First-principles data

crystal  symmetry  system  theory  volume per atom [Å3/atom]  measured
SnS2 (tin(IV) sulfide)  P2_1/c  -  PET-OMAD-S (machine-learned potential)  27.9  -
Pt4Ag3Sn  I4/mmm  -1.2% biaxial strain in the (110) plane  PET-OMAD-S (machine-learned potential)  15.9  -
CuMg4O5  Immm  -  r²SCAN  9.3  -
SnI4 (tin tetraiodide)  I-42m  -  rev-vdW-DF2  45.5  SnI4 (Pa-3): volume = 46.07 Å³/atom (diffraction)
BiIn2S4  Imma  +3% uniaxial strain along [010]  GGA-PBEsol  25.5  -
Fe3Co2  P-3m1  -3% biaxial strain in the (0001) plane  MEAM (force field)  12.5  -
Al4CeGe2Ir  P4/mmm  -  PET-OMat-S (machine-learned potential)  18.8  -
AsC2Hf4S  P-6m2  -  MS-PBEl  15.2  -